Calculated properties

β-trisilicon tetranitride (space group P6₃/m), 5 GPa by GGA-PBEsol => mean atomic volume 10.3 Å³ per atom [observed: Si3N4 (P63/m) at ambient pressure: volume 10.39 Å³/atom (200 K, diffraction)]
triclinic SbTiNbO₆ (space group P1̄), +0.5% (001) biaxial strain by GGA-PBEsol => theoretical direct band gap 2.275 eV
CoNi2Ge6 (space group I4/mmm), +1% biaxial strain in the (001) plane, other dimensions held by MACE-MPA-0 (machine-learned potential) => ΔE vs. the undeformed cell 2.563 meV atom⁻¹, average in-plane normal stress (+ tensile, − compressive) 2.532 GPa
trigonal silicon dicarbide (SiC₂) (space group P3̄m1), +1% (0001) biaxial strain by Tersoff (force field) => mean atomic volume 9.5 Å³ per atom